Simulation summary

## TiMn3Si8B48 (P1)
r2SCAN meta-GGA results
site magnetic moment (max.): 3.94 Bohr magnetons
μ0M: 0.00 T
energy of the lowest non-ferromagnetic order relative to the ferromagnetic state: -23 meV per magnetic atom

## KMnMoO4F (C2/c)
r2SCAN meta-GGA results
site magnetic moment (max.): 4.06 Bohr magnetons
μ0M: 0.00 T
energy of the lowest non-ferromagnetic order relative to the ferromagnetic state: -41 meV per magnetic atom

## Fe4 P1 S7 (R3, rhombohedral)
r2SCAN meta-GGA results
remark: the magnetic order is undecided
site magnetic moment (max.): 1.22 Bohr magnetons
μ0M: 0.07 T
energy of the lowest non-ferromagnetic order relative to the ferromagnetic state: 1 meV per magnetic atom

## CoRh2Se4 (Fd-3m)
r2SCAN meta-GGA results
site magnetic moment (max.): 2.12 Bohr magnetons
μ0M: 0.00 T
energy of the lowest non-ferromagnetic order relative to the ferromagnetic state: -131 meV per magnetic atom

## GdZrO4 (P21/c)
r2SCAN meta-GGA results
remark: the magnetic order is undecided
site magnetic moment (max.): 6.84 Bohr magnetons
μ0M: 0.00 T
energy of the lowest non-ferromagnetic order relative to the ferromagnetic state: 0.0 meV per magnetic atom

## Fe2 Pd1 Sn1 (P3m1, trigonal)
r2SCAN meta-GGA results
remark: the magnetic order is undecided
site magnetic moment (max.): 3.08 Bohr magnetons
μ0M: 0.98 T
absolute spin polarisation at the Fermi level: 38 %
energy of the lowest non-ferromagnetic order relative to the ferromagnetic state: 0.0 meV per magnetic atom

## Mn7 Nb3 V2 (R3m, rhombohedral)
r2SCAN meta-GGA results
site magnetic moment (max.): 3.56 Bohr magnetons
μ0M: 0.75 T
absolute spin polarisation at the Fermi level: 20 %

## 3R-silver nickelate
r2SCAN meta-GGA results
remark: the magnetic order is undecided
site magnetic moment (max.): 0.98 Bohr magnetons
μ0M: 0.26 T
absolute spin polarisation at the Fermi level: 100 %
energy of the lowest non-ferromagnetic order relative to the ferromagnetic state: 1 meV per magnetic atom
lab value: AgNiO2 (2H hexagonal, charge-ordered sqrt3 x sqrt3 cell, P6322): ordered moment 1.522 μB (for Ni, 4 K, neutron powder diffraction)

## Ir3 O8 Ru1 (Immm, orthorhombic)
r2SCAN meta-GGA results
site magnetic moment (max.): 0.49 Bohr magnetons
μ0M: 0.05 T
absolute spin polarisation at the Fermi level: 9 %
energy of the lowest non-ferromagnetic order relative to the ferromagnetic state: 9 meV per magnetic atom

## Al3 Fe1 Rb2 (P-1, triclinic)
r2SCAN meta-GGA results
site magnetic moment (max.): 1.64 Bohr magnetons
μ0M: 0.00 T
absolute spin polarisation at the Fermi level: 0.00 %
energy of the lowest non-ferromagnetic order relative to the ferromagnetic state: -23 meV per magnetic atom

## Cu1 O3 Pr1 (R-3c, rhombohedral)
HSE06 hybrid DFT results
remark: 4f moments left out
site magnetic moment (max.): 0.99 Bohr magnetons
μ0M: 0.00 T

## LaMnF6 (P-1)
r2SCAN+U results
site magnetic moment (max.): 3.25 Bohr magnetons
μ0M: 0.00 T
energy of the lowest non-ferromagnetic order relative to the ferromagnetic state: -16 meV per magnetic atom

## Heusler Fe2VGe
r2SCAN meta-GGA results
site magnetic moment (max.): 1.81 Bohr magnetons
μ0M: 0.00 T
absolute spin polarisation at the Fermi level: 0.00 %

## Mg1 Mn1 Ta2 (P4/nmm, tetragonal)
r2SCAN meta-GGA results
remark: the magnetic order is undecided
site magnetic moment (max.): 3.29 Bohr magnetons
absolute spin polarisation at the Fermi level: 0.00 %
energy of the lowest non-ferromagnetic order relative to the ferromagnetic state: -1 meV per magnetic atom

## YCrNbO6 (P4/nmm)
r2SCAN+U results
remark: the magnetic order is undecided
site magnetic moment (max.): 1.52 Bohr magnetons
μ0M: 0.19 T
absolute spin polarisation at the Fermi level: 60 %
energy of the lowest non-ferromagnetic order relative to the ferromagnetic state: 0.0 meV per magnetic atom

## Al1 S3 Ti1 (P-3m1, trigonal)
r2SCAN+rVV10 results
remark: the magnetic order is undecided
site magnetic moment (max.): 0.70 Bohr magnetons
μ0M: 0.00 T
absolute spin polarisation at the Fermi level: 0.00 %
energy of the lowest non-ferromagnetic order relative to the ferromagnetic state: -1 meV per magnetic atom

## Ni4Bi2S (P1)
r2SCAN+rVV10 results
remark: the magnetic order is undecided
site magnetic moment (max.): 0.84 Bohr magnetons
μ0M: 0.15 T
absolute spin polarisation at the Fermi level: 45 %
energy of the lowest non-ferromagnetic order relative to the ferromagnetic state: 0.0 meV per magnetic atom

## Bi1 Ni2 O6 Sc1 (Pmc21, orthorhombic)
r2SCAN+U results
remark: the magnetic order is undecided
site magnetic moment (max.): 1.32 Bohr magnetons
μ0M: 0.22 T
absolute spin polarisation at the Fermi level: 97 %
energy of the lowest non-ferromagnetic order relative to the ferromagnetic state: 2 meV per magnetic atom

## Cr2 Ge1 Se6 Zr1 (Fdd2, orthorhombic)
r2SCAN meta-GGA results
site magnetic moment (max.): 2.95 Bohr magnetons
μ0M: 0.30 T
energy of the lowest non-ferromagnetic order relative to the ferromagnetic state: 19 meV per magnetic atom

## In2 Ir1 O5 (R-3m, rhombohedral)
r2SCAN meta-GGA results
remark: the magnetic order is undecided
site magnetic moment (max.): 0.45 Bohr magnetons
μ0M: 0.11 T
absolute spin polarisation at the Fermi level: 90 %
energy of the lowest non-ferromagnetic order relative to the ferromagnetic state: 0.0 meV per magnetic atom

## Co1 In1 La1 O5 (C2/c, monoclinic)
r2SCAN+U results
site magnetic moment (max.): 2.96 Bohr magnetons
μ0M: 0.00 T
energy of the lowest non-ferromagnetic order relative to the ferromagnetic state: -24 meV per magnetic atom

## Ge1 Sc2 Y1 (Cmcm, orthorhombic)
r2SCAN meta-GGA results
remark: the magnetic order is undecided
site magnetic moment (max.): 0.16 Bohr magnetons
μ0M: 0.10 T
absolute spin polarisation at the Fermi level: 25 %

## Ag1 F2 Mo1 O4 P1 (P212121, orthorhombic)
r2SCAN+rVV10 results
site magnetic moment (max.): 1.06 Bohr magnetons
μ0M: 0.21 T
energy of the lowest non-ferromagnetic order relative to the ferromagnetic state: 5 meV per magnetic atom

## Co4 Fe3 Ga1 (Im-3m, cubic)
r2SCAN meta-GGA results
site magnetic moment (max.): 3.05 Bohr magnetons
μ0M: 1.89 T
absolute spin polarisation at the Fermi level: 64 %
energy of the lowest non-ferromagnetic order relative to the ferromagnetic state: 199 meV per magnetic atom

## As1 Li1 Mn1 (P4/nmm, tetragonal)
r2SCAN+rVV10 results
site magnetic moment (max.): 3.76 Bohr magnetons
μ0M: 0.00 T
energy of the lowest non-ferromagnetic order relative to the ferromagnetic state: -494 meV per magnetic atom
lab value: ordered moment 3.72 μB (for Mn, at 1.6 K, by neutron diffraction, on a powder)

## Hf2 O5 Ti1 (C2/m, monoclinic)
r2SCAN+U results
site magnetic moment (max.): 1.19 Bohr magnetons
μ0M: 0.00 T

## Cr15 Ga1 (Pm-3m, cubic)
r2SCAN meta-GGA results
site magnetic moment (max.): 2.56 Bohr magnetons
μ0M: 0.17 T
absolute spin polarisation at the Fermi level: 30 %

## Ta2MnCo3 (P63/mmc)
r2SCAN+rVV10 results
site magnetic moment (max.): 2.58 Bohr magnetons
μ0M: 0.00 T
absolute spin polarisation at the Fermi level: 0.00 %
energy of the lowest non-ferromagnetic order relative to the ferromagnetic state: -29 meV per magnetic atom

## barium cuprate (Pnma, orthorhombic)
HSE06 hybrid DFT results
site magnetic moment (max.): 0.64 Bohr magnetons
μ0M: 0.00 T
energy of the lowest non-ferromagnetic order relative to the ferromagnetic state: -1 meV per magnetic atom

## triiron nitride (C2221, orthorhombic)
r2SCAN meta-GGA results
site magnetic moment (max.): 2.55 Bohr magnetons
μ0M: 0.00 T
absolute spin polarisation at the Fermi level: 0.00 %
energy of the lowest non-ferromagnetic order relative to the ferromagnetic state: -28 meV per magnetic atom
lab value: Fe3N (P6322): ordered moment 2.2 μB (powder, for Fe, 4.2 K, time-of-flight neutron diffraction); Fe3N (ε, P6322): saturation magnetisation 1.407 T (298 K)

## Fe1 Pd6 Tm1 (P4/mmm, tetragonal)
r2SCAN meta-GGA results
remark: 4f moments left out; the magnetic order is undecided
site magnetic moment (max.): 3.57 Bohr magnetons
μ0M: 0.41 T
absolute spin polarisation at the Fermi level: 22 %
energy of the lowest non-ferromagnetic order relative to the ferromagnetic state: 0.0 meV per magnetic atom

## Co1 Hf1 N3 Y1 (R3m, rhombohedral)
r2SCANh results
site magnetic moment (max.): 2.31 Bohr magnetons
μ0M: 0.00 T
energy of the lowest non-ferromagnetic order relative to the ferromagnetic state: -62 meV per magnetic atom